{"compound": "Sc5In", "space_group": "Cmmm", "system": "(010) face", "method": "r2SCAN meta-GGA", "remark": "on the Sc side of (010), next to Sc", "dissociation barrier of adsorbed NH3 (r2SCAN) [eV]": 0.76, "EFS(NH3 dissociation, adjacent fragments, r²SCAN) [eV]": -2.70, "r²SCAN transition state energy for dissociative chemisorption of NH3 [eV]": -0.268}
{"compound": "Bi3ScO6", "space_group": "R-3", "method": "r2SCAN meta-GGA", "E_f [eV atom⁻¹]": -1.9}
{"compound": "monoclinic wolframite ScNbO4", "system": "v_O^× center", "method": "r²SCAN with the RPA's correction", "V_O formation energy (RPA-corrected) [eV]": 6.23}
{"compound": "monoclinic NaSbS2", "space_group": "C2/c", "method": "r2SCAN meta-GGA", "magnetization M [Bohr magnetons per atom]": 0.0}
{"compound": "PrBi7Sn6O24", "space_group": "P1", "system": "(01-2) face", "method": "r2SCAN meta-GGA", "remark": "may be polar", "γ_surf [J/m²]": 1.1}
{"compound": "MgMnTe2", "space_group": "R3m", "method": "HSE06 hybrid DFT", "theoretical bandgap [eV]": 3.0}
{"compound": "La9InTe14", "space_group": "P1", "method": "r²SCAN+rVV10", "mean atomic volume [A^3/atom]": 37}
{"compound": "BaIn2", "space_group": "Imma", "system": "(013) face", "method": "r2SCAN meta-GGA", "electron work function [eV]": 2.2}
{"compound": "La27CrIr17", "space_group": "P1", "method": "r2SCAN meta-GGA", "remark": "the magnetic order is undecided", "magnetization M [Bohr magnetons per atom]": 0.0}
{"compound": "Ba3VO5", "space_group": "I4/mcm", "method": "HSE06 hybrid DFT", "remark": "the magnetic order is undecided", "site magnetic moment (max.) [Bohr magnetons]": 0.71, "net magnetization [T]": 0.00, "energy gain of the FM state over the most stable alternative spin configuration [meV per magnetic atom]": 0.0}
{"compound": "Ba3SnO4", "space_group": "Pmn21", "method": "r2SCAN meta-GGA", "theoretical density [g/cm3]": 6.10, "E_compound − E_competing phases [meV/atom]": 74, "energy of cohesion [eV atom⁻¹]": 5.05}
{"compound": "AuSn3Se2", "space_group": "P-3m1", "system": "(01-13) face", "method": "r²SCAN+rVV10", "γ_surf [J/m²]": 0.5}
{"compound": "AgCuZnSnSe4", "space_group": "I-4", "method": "r²SCAN+rVV10", "magnetization M [Bohr magnetons per atom]": 0.0}
{"compound": "FeCo6", "space_group": "R-3", "method": "r2SCAN meta-GGA", "shear modulus [GPa]": 82, "Young's modulus [GPa]": 218}
{"compound": "Ba2ZnGe3", "space_group": "Fmmm", "method": "r2SCAN meta-GGA", "average energy of a set of vacancies [eV]": 1.01}
{"compound": "La3Pd2Cu3", "space_group": "Cmcm", "system": "(021) face", "method": "r2SCAN meta-GGA", "γ_surf [J/m²]": 1.0}
{"compound": "Ca2Ni4Ge3P", "space_group": "P4mm", "method": "RPBE", "RPBE-calculated hydrogen adsorption energy ΔE_H* [eV]": 0.10}
{"compound": "HfMn6Sn6", "space_group": "P6/mmm", "method": "r2SCAN meta-GGA", "theoretical density [g/cm3]": 8.34, "E_compound − E_competing phases [meV/atom]": 13, "energy of cohesion [eV atom⁻¹]": 3.58, "DOS at EF [per eV per atom]": 0.77}
{"compound": "Li2V2Si5O13", "space_group": "P-1", "method": "r2SCAN meta-GGA", "magnetization M [Bohr magnetons per atom]": 0.0}
{"compound": "LaMg4Ir", "space_group": "Pmma", "method": "r2SCAN meta-GGA", "E_f [eV atom⁻¹]": -0.3}
{"compound": "Ca4Mg3", "space_group": "R-3", "system": "(14-50) face", "method": "r2SCAN meta-GGA", "γ_surf [J/m²]": 0.6}
{"compound": "B2 FeRh", "method": "r2SCAN meta-GGA", "shear modulus [GPa]": 87, "Young's modulus [GPa]": 230, "experiment": "Young's modulus 170 GPa (measured Young's modulus)"}
{"compound": "MnVO4", "space_group": "Cmcm", "method": "r²SCAN+U", "magnetization M [Bohr magnetons per atom]": 0.0}
{"compound": "LaPtO3", "space_group": "P21/c", "method": "r2SCAN meta-GGA", "shear modulus [GPa]": 47, "Young's modulus [GPa]": 128}
{"compound": "V3W2O12", "space_group": "Pbcn", "method": "HSE06 hybrid DFT", "theoretical bandgap [eV]": 0.2}
{"compound": "BaNb2O6", "space_group": "Pmma", "method": "r²SCAN+rVV10", "theoretical density [g/cm3]": 5.53, "E_compound − E_competing phases [meV/atom]": 38, "energy of cohesion [eV atom⁻¹]": 6.78, "experiment": "BaNb2O6 (orthorhombic): density 5.44 g/cm³ (298 K)"}
{"compound": "MgFe2PdO6", "space_group": "R3", "method": "r2SCAN meta-GGA", "theoretical density [g/cm3]": 5.48, "E_compound − E_competing phases [meV/atom]": 51, "energy of cohesion [eV atom⁻¹]": 4.77}
{"compound": "scheelite CaWO4", "method": "G0W0 with the Bethe-Salpeter equation (from r²SCAN)", "theoretical G0W0+BSE optical gap [eV]": 5.18, "lowest direct excitonic transition energy from G₀W₀ and the Bethe–Salpeter equation [eV]": 5.18, "theoretical exciton binding energy included in the optical gap [eV]": 1.56}
{"compound": "Y2AlVO6", "space_group": "P21/c", "method": "HSE06 hybrid DFT", "theoretical bandgap [eV]": 2.5}
{"compound": "ScGe2", "space_group": "Cmcm", "system": "(021) face", "method": "r2SCAN meta-GGA", "electron work function [eV]": 4.7}
{"compound": "ZrB4", "space_group": "P4/mbm", "system": "(201) face", "method": "r²SCAN+rVV10", "γ_surf [J/m²]": 1.5}
{"compound": "YScSb", "space_group": "P4/nmm", "method": "r2SCAN meta-GGA", "particle elongation (Gibbs–Wulff construction)": 1, "Wulff shape flatness": 1.164, "area-weighted mean surface energy from the Wulff construction [J/m²]": 0.99, "E_f of a 5 nm nanoparticle [eV atom⁻¹]": -0.802, "sphericity of the Wulff shape": 0.91}